Simulation summary

formula & space group & system & functional & remark & volume [Å³ per atom] & observed \\
\hline
GaZn5 & P-6m2 & - & r2SCAN & - & 15.0 & - \\
In2GaPAs2 & #119 & - & r2SCAN & - & 25.6 & - \\
Ta3NbV6Al2 intermetallic & #160 & - & PET-OMat-S (machine-learned potential) & - & 15.3 & - \\
SnPt3S8 (tin platinum sulfide) & #12 & - & optB88-vdW & - & 20.0 & - \\
NbPdGe (niobium palladium germanide) & #186 & - & PBEsol & - & 15.6 & - \\
Na4RaP2 (sodium radium phosphide) & #166 & ε_[1-100] = -3%, uniaxial & PBEsol & - & 25.3 & - \\
MoSbBi & #139 & (001)-plane biaxial strain: +0.5% & rVV10 & - & 26.6 & - \\
CdGeTeO6 & #149 & - & r2SCAN+rVV10 & - & 11.8 & - \\
fct CoPt & - & ε_[001] = -2%, uniaxial & r2SCAN & - & 13.2 & unstrained CoPt (P4/mmm): volume 13.34 Å³/atom (diffraction) \\
Zr3TaC & Pm-3m & - & HSE06 & - & 18.7 & - \\
InCu2Sb (indium copper antimonide) & #47 & - & SevenNet-l3i5 (machine-learned potential) & doubtful: it relaxed to a cell whose proportions differ from the given one's by over 8% & 20.0 & - \\
Ti5MoCo4 intermetallic & #123 & (110)-plane biaxial strain: -1.5% & MACE-MPA-0 (machine-learned potential) & - & 13.5 & - \\
WRhO4 (tungsten rhodium oxide) & #65 & - & PET-OMat-S (machine-learned potential) & doubtful: it relaxed to a cell whose proportions differ from the given one's by over 8% & 11.4 & - \\
B2 PtAl & Pm-3m & - & r2SCAN & - & 14.4 & - \\
KCoO2 & P4/nmm & - & r2SCAN & not the ground state & 14.3 & volume 14.36 Å³/atom (diffraction) \\
V4NbC4 & I4/m & - & PBEsol & - & 10.1 & - \\
NaO (sodium peroxide) & #194 & at p = 3 GPa & mBEEF & - & 11.6 & NaO (P-62m) at ambient pressure: volume 12.40 Å³/atom (diffraction) \\
Mn2CoZn & P4mm & at 10 GPa & HSE12s & doubtful & 14.5 & - \\
Mg3Pd4Al2 intermetallic & #164 & - & PBEsol & - & 15.2 & - \\
Ga4Al3NP6 & R3m & - & r2SCAN & - & 18.9 & - \\
Ti2Ge & P63/mmc & - & PBEsol & - & 15.2 & - \\
HfGeO4 (hafnium germanate) & #65 & (001)-plane biaxial strain: +2% & rMS-RPBEl & - & 11.5 & unstrained HfGeO4 (I41/a): volume 10.34 Å³/atom (diffraction) \\
K2In2PbSn intermetallic & #99 & - & PBEsol & - & 33.4 & - \\
In4AlPAs4 & #160 & ε_[11-20] = -3%, uniaxial & HSE06 & - & 26.4 & - \\
Gd3Sc3TeO12 & R3 & - & r2SCAN & - & 12.8 & - \\
SrNi2Zn2 intermetallic & #69 & - & r2SCAN & - & 17.3 & - \\
TiRuAu2 intermetallic & #123 & - & LDA & - & 15.0 & - \\
PbSnS2 (lead tin sulfide) & #12 & - & r2SCAN & - & 25.6 & - \\
CaLa intermetallic & #164 & - & HSE06 & - & 41.8 & - \\
CoPtCu10 intermetallic & #12 & - & r2SCAN & - & 11.9 & - \\
Hf3TiCN2 & #107 & - & r2SCAN+rVV10 & - & 12.9 & - \\
TaNbAsP3 & #8 & - & SOGGA & - & 15.9 & - \\